Simulation summary

TeF5 [P1] | r2SCAN+D4 | net magnetic moment μ: 0.00 Bohr magnetons per atom
yttrium selenide (Y5Se7) [C2/m] | r2SCAN | theoretical density: 5.30 g/cm3 | E_hull (compound itself excluded from the hull): 17 meV atom⁻¹ | E_coh: 5.36 eV per atom | density of states at the Fermi level: 0.13 per eV per atom
intermetallic Ti2FeOs [Fm-3m] | r2SCAN | electrical resistivity of a square nanowire 8 nm wide at 300 K (r2SCAN): 31.4 micro-ohm cm
intermetallic Zr2Ru [I4/mmm] | r2SCAN | cell volume per atom: 19.1 Å^3/atom
sodium beryllium phosphide (NaBeP) [P4/nmm], start: r²SCAN | G₀W₀@r2SCAN | lowest direct E_g^QP (G0W0 from r2SCAN): 2.78 eV | direct QP gap minus fundamental QP gap (G_0W_0 from r2SCAN): 0.07 eV
NbS2Br2 [C2/m] | r2SCAN+rVV10 | total (electronic + ionic) dielectric constant: 6.4
double perovskite La2MgTiO6 | HSE06 | calculated band gap: 3.33 eV
ThNi2Si2 [I4/mmm] | r2SCAN | cell volume per atom: 15.7 Å^3/atom [measured: volume = 15.87 Å³/atom (diffraction)]